Simulation summary

We ran DFT (r2SCAN) on HgTe (P3221) (+0.5% biaxial strain in the (0001) plane) (remark: without LO-TO splitting) and found that its maximum zone-center phonon frequency (no LO-TO splitting) is 178 1/cm. As measured, HgTe (zinc blende, F-43m) has a highest zone-centre phonon of 116 cm⁻¹ (film, 1.5 K, resonant Raman scattering).